DFT results

- ordered Sn0.75Si0.25Se2 in Immm, no. 71: DFT (PBE) DOS within ~0.4 eV of E_F 0.365 states/eV per atom
- magnetite (triiron tetraoxide) in Fd-3m, no. 227: optB86b-vdW DOS within ~0.4 eV of E_F 0.523 states/eV per atom, degree of spin polarisation around E_F -69.24 %, largest local spin magnetic moment μ_spin 3.529 Bohr magnetons [experimental value: ordered moment = 3.6 μB (single crystal, for Fe, 298 K, B (octahedral) site, possibly 1.2% Ti, room temperature uncertain)]
- nickelous oxide (NiO) in P4/mmm, no. 123, constrained to the SnO lattice: vdW-DF-C09 DOS within ~0.4 eV of E_F 0.948 states/eV per atom, degree of spin polarisation around E_F -52.27 %, largest local spin magnetic moment μ_spin 0.963 Bohr magnetons [experimental value: unstrained NiO (rocksalt (cubic), antiferromagnetic, Fm-3m): ordered moment = 1.77 μB (for Ni)]
- Nb2CN in Pm, no. 6, -3% isotropic strain within the (100) plane: DFT (PBEsol) DOS within ~0.4 eV of E_F 0.382 states/eV per atom, elastic strain energy 38.29 meV atom⁻¹, average in-plane stress (tensile positive) -19.99 GPa